Calculated properties

MoPt2Co in Cmcm by GGA-PBEsol => formation energy -0.21 eV per atom
Nb4Ag in Fmmm by MACE-MPA-0 (machine-learned potential) => bulk modulus K 167 GPa
Pd4In3 in R-3, +0.75% [1-100] uniaxial strain by r²SCAN+D3(BJ)-ATM => N(E) within ~0.4 eV of E_F 0.345 states/eV per atom
BaMgAgGa in R3m, +3.6% [0001] uniaxial strain by N12 => computed bandgap 0.00 eV
K2Zn2STeSe in Cm, fixed K2Cd2STeSe cell by HSE => computed bandgap 2.40 eV
Hf4Mo in R-3m by mBEEF => computed bandgap 0.00 eV
ordered AlSb0.5As0.5 in R-3m by SOGGA => lowest zone-centre optic mode frequency (negative when imaginary) 29.28 cm^-1
Ag in Fm-3m, -0.75% biaxial strain in the (110) plane by r²SCAN => crystallographic density D_x 10.44 g/cc, nearest-neighbor distance averaged over all atoms 2.881 angstrom, minimum first-shell distance around Ag 2.881 angstrom, longest Ag bond length in the first coordination shell 2.925 angstrom, lattice strain perpendicular to the (110) planes 0.765 %; vs observed: unstrained Ag (Fm-3m): density = 10.49 g/cm³ (at STP)
ordered W0.25Mo0.75S1.5Se0.5 in Imm2, shear strain of +3.6% between the [001] and [100] directions by HSE => computed bandgap 1.18 eV
Li4TiS4 in I-42m by DFT-LDA => formation energy -1.41 eV per atom
IrCo3Ag3Cu in P-4m2 by PBEsol+DMFT => max. long-lived d moment (PM state) 1.727 μ_B, maximum short-time (τ = 0) d-shell moment 1.907 μ_B
K2MnFCl4 in P4/mmm by r²SCAN => N(E) within ~0.2 eV of E_F 0.277 states/eV per atom, spin polarisation near the Fermi level 100 %, maximum atom-resolved spin moment 3.890 μ_B
Cd2SnSeTe2 in Immm by PET-OMat-S (machine-learned potential) => shear modulus (VRH average) 20.67 GPa, E_VRH 53.99 GPa, ν_H 0.306, longitudinal wave velocity of the polycrystalline aggregate 3.339 km s⁻¹, S-wave velocity of the polycrystalline material 1.766 km s⁻¹, Debye temperature from elastic wave velocities 192.9 K
C9H7Sb3 in P-1 by rVV10 => N(E) within ~0.4 eV of E_F 0.091 states/eV per atom
Ag12AuSb3 in Fmm2 by r²SCAN => cell volume per atom 18.9 Å³ per atom
chalcopyrite AgGaSe2, shear strain of +1.5% between the [110] and [001] directions by TASK => computed bandgap 1.50 eV; vs observed: unstrained AgGaSe2 (I-42d): band gap = 1.83 eV
BaCaHgAs2 in Cmc2_1 by r²SCAN => cell volume per atom 28.4 Å³ per atom
CsRb2MnO4 in I-42m, 0.5 GPa by PET-OMat-S (machine-learned potential) => cell volume per atom 22.3 Å³ per atom
BaYAlO4 in Imma by SevenNet-0 (machine-learned potential) => bulk modulus K 99 GPa
monoclinic NbTe2 in C2/m, under uniaxial strain of +2.25% in the [010] direction, other dimensions fixed by SevenNet-l3i5 (machine-learned potential) => strain-induced change in total energy 2.527 meV/atom, longitudinal stress in uniaxial tension (+) or compression (−) 1.246 GPa
K2BaIrO5 in Immm by r²SCAN-L => cell volume per atom 15.9 Å³ per atom
FePtPd3Ni3 in Pmm2 by GGA-PBEsol => cell volume per atom 12.8 Å³ per atom
CaAg2Sn2 in I4/mmm by PET-OMat-S (machine-learned potential) (remark: without LO-TO splitting) => highest-frequency Γ mode without LO–TO splitting 176 cm^-1
Y7Ni2TeSe in Imm2, -1% uniaxial strain along [001] by GGA-PBEsol => strain-induced change in total energy 0.498 meV/atom, longitudinal stress in uniaxial tension (+) or compression (−) -0.702 GPa
LiGeBiSe3 in Cm by HSE => cell volume per atom 24.3 Å³ per atom
delta-TaN in Fm-3m, 5 GPa by LAK => N(E) within ~0.2 eV of E_F 0.402 states/eV per atom, average electron speed at the Fermi level 10.13 10⁵ m/s
Hf2MnPt9 in P4/mmm, spins alternating (100) planes by GGA-PBEsol => net magnetization 0.00 μB/atom
LuFeNO in P4/mmm, spins up-down-up-down by rev-vdW-DF2 => net magnetization 0.00 μB/atom
Ba2WO5 in Pnma, under biaxial strain of +1.5% in the (001) plane by r²SCAN => strain-induced change in total energy 2.765 meV/atom, half-trace of the in-plane stress tensor (compression negative) 2.103 GPa
Fe3GaC2 in P6_3/mmc by GGA-PBEsol => elastic tensor component C13 153.9 GPa, elastic tensor component C33 307.6 GPa, elastic tensor component C44 80.35 GPa, maximum atom-resolved spin moment 1.420 μ_B, ν_H 0.334, longitudinal wave velocity of the polycrystalline aggregate 6.542 km s⁻¹
Pd2AuSn in P4/mmm by r²SCAN => crystallographic density D_x 12.97 g/cc, nearest-neighbor distance averaged over all atoms 2.812 angstrom, a 4.033 angstrom, c lattice constant 8.321 angstrom, Au-site bond length averaged over the 12 nearest neighbours 2.925 angstrom
Zr2CoNi in Amm2, -3% uniaxial strain along [001], other dimensions held by TPSS => N(E) within ~0.2 eV of E_F 0.822 states/eV per atom, average electron speed at the Fermi level 3.109 10⁵ m/s